| crystal | symmetry | system | functional | energy of formation [eV per atom] | expt. |
|---|---|---|---|---|---|
| ordoñezite (ZnSb2O6) | - | - | r2SCAN | -1.60 | - |
| Au1 Ni1 Sn2 | P-3m1 | - | r2SCAN | -0.20 | - |
| Li3Sr3H7F2 | P4/mmm | - | r2SCAN | -1.30 | - |
| pyrochlore La2Ti2O7 | - | - | r2SCAN | -3.58 | - |
| Ag2 La2 Pd1 Y4 | I4/mmm | spin-restricted | r2SCAN | -0.32 | - |
| Ta4GaC3 | R-3m | - | r2SCAN | -0.60 | - |
| Hg3 Li4 Sn1 | Im-3m | - | r2SCAN | -0.36 | - |
| Ba2 Hg1 O6 W1 | I4/m | - | HSE06 | -2.20 | - |
| NaHfReH6 | F-43m | - | r2SCAN | -0.34 | - |
| Br1 F2 Sc1 | P4/mmm | - | r2SCAN | -3.45 | - |
| In1 O6 Ta1 Ti1 | Pna2_1 | - | r2SCAN | -2.85 | - |
| B4 Ca1 Co4 Y1 | P4/mmm | - | r2SCAN | -0.43 | - |
| O4 Se5 | P2 | - | optB86b-vdW | -0.38 | - |
| Ge1 Ir2 Sr1 | R-3m | - | r2SCAN | -0.32 | - |
| B1 C4 Na1 O8 | Cmcm | - | r2SCAN | -1.52 | - |
| K2 O3 S2 | Pnma | - | r²SCAN+rVV10 | -1.69 | K2 O3 S2 (phase not stated): formation enthalpy -1173.6 kJ/mol (298 K) |
| F6 Nb1 O2 W1 | Cm | - | r²SCAN+rVV10 | -2.90 | - |
| As1 Ba2 F2 Mn2 Sb1 | P4mm | - | r2SCAN | -2.15 | - |
| As1 Be1 P1 | P2_1 | - | HSE06 | -0.25 | - |
| Na2Ta3O6 | P-62m | - | r²SCAN+rVV10 | -2.59 | - |
| HfI | P4/nmm | - | rev-vdW-DF2 | -0.17 | - |
| pyrite-type MgTe2 | Pa-3 | - | r²SCAN+rVV10 | -0.72 | - |
| tetragonal LiNH2 | - | - | r2SCAN | -0.56 | formation enthalpy -179.5 kJ/mol (powder, 298.15 K, National Bureau of Standards selected thermochemical value) |
| Cu1 Ga1 S4 Zn2 | I-4 | - | r2SCAN | -0.84 | - |